Calculated properties

As1 Ca2 P1 Pb1 Sn1 (P4mm), +3% biaxial strain in the (001) plane by LDA => density of states within about 0.2 eV of the Fermi level 0.266 states/eV per atom
ordered W0.6Mo0.4 (Fmmm), -0.75% uniaxial strain along [001] by LDA => density of states within about 0.2 eV of the Fermi level 0.531 states/eV per atom, uniaxial stress, positive in tension -2.876 GPa
Au4 Ca1 P2 (R-3m) by r²SCAN => density of states within about 0.2 eV of the Fermi level 0.152 states/eV per atom
Pd2NiSn4 (R-3m) by r²SCAN (remark: doubtful: the k-mesh, or the interpolation on it, may be too coarse) => lattice constant c 27.67 Å, shortest distance from Pd to its first shell of neighbours 2.598 Å, longest distance from Pd to its first shell of neighbours 2.930 Å
Cu1 Pt6 Zr1 (P4/mmm), at 8 GPa by r²SCAN => density of states within about 0.2 eV of the Fermi level 0.800 states/eV per atom
CoBiO3 (Pm-3m) by GGA-PBEsol => theoretical band gap 0.00 eV; vs measured: CoBiO3 (tetragonal perovskite, P4mm): band gap = 1.7 eV (powder, soft X-ray emission and absorption)
Al1 Ga1 S1 Se1 Te1 (P1), -1.5% biaxial strain in the (100) plane by PBEsol+SOC => theoretical smallest direct gap 1.710 eV
H1 I3 (P2_1/m) by r²SCAN+D3(BJ) => extinction coefficient at 193 nm 0.559
Pd2 Ta5 (I4/mmm), +3.6% uniaxial strain along [100] by PET-MAD-S 1.6 (machine-learned potential) => volume 17.2 Å³/atom
H1 Na1 Se1 (P2_1/m), +1.5% shear strain between [001] and [010] by TASK => mean electron effective mass 0.73 m_e
Bi1 Ga1 H1 K1 (P3m1) by r²SCAN => density 5.097 g/cm³, mean distance to the nearest neighbour 2.178 Å, lattice constant a 4.467 Å, lattice constant c 6.011 Å
Ba1 Ca1 Hg1 P2 (P1), P1 order with 50% unlike pairs by r²SCAN => volume 27.4 Å³/atom
Au2 Ga2 Y1 (P4/nmm) by r²SCAN => theoretical band gap 0.00 eV
Co1 Fe5 Ni1 (R3m), +3% biaxial strain in the (10-10) plane by GGA-PBEsol (remark: doubtful: the cells may be in different spin or electronic states, so their differences needn't come from the stated change) => net magnetic moment 0.89 μB/atom
ordered W0.5Mo0.5Si2C3 (P3m1) by SevenNet-0 (machine-learned potential) (remark: without LO-TO splitting) => highest zone-center phonon frequency 834 cm-1
Ti3NiS6 (R-3), +0.8% biaxial strain in the (0001) plane by r²SCAN => volume 17.1 Å³/atom; vs measured: unstrained Ti3NiS6 (R-3): volume = 16.95 Å³/atom (diffraction)
Ca8 Ir1 (Fm-3m) by GGA-PBEsol (remark: doubtful) => density of states within about 0.2 eV of the Fermi level 0.708 states/eV per atom
Ag3 Nb1 S3 Te1 (R3m), on the lattice of Ag3VS3Te by HSE12s => theoretical band gap 2.26 eV
ordered InGa0.5Al0.5O3 (Cm), +0.5% biaxial strain in the (010) plane by GGA-PBEsol => mean electron effective mass 0.23 m_e
MnFe2Si (Fm-3m), +2% biaxial strain in the (001) plane by PBEsol+DMFT => largest lasting moment of a d shell in the paramagnet 2.648 μB, largest instantaneous moment of a d shell 3.001 μB
CdTiVO4 (Cm) by GGA-PBEsol => theoretical band gap 0.00 eV
Cr2 Mo3 (P4/mmm), +2.4% uniaxial strain along [001] by PET-OMat-S (machine-learned potential) => energy relative to the unstrained cell 8.391 meV/atom, uniaxial stress, positive in tension 7.757 GPa
Ge1 O4 V1 (Cmmm) by PBEsol+DMFT => largest lasting moment of a d shell in the paramagnet 0.899 μB, largest instantaneous moment of a d shell 1.543 μB, mass enhancement of the quasiparticles 3.702
S2 W1 (P-6m2), +1.5% biaxial strain in the (0001) plane, other dimensions held by HLE17 => theoretical smallest direct gap 1.621 eV; vs measured: unstrained S2 W1 (P63/mmc): smallest direct gap = 1.97 eV (spectroscopic ellipsometry)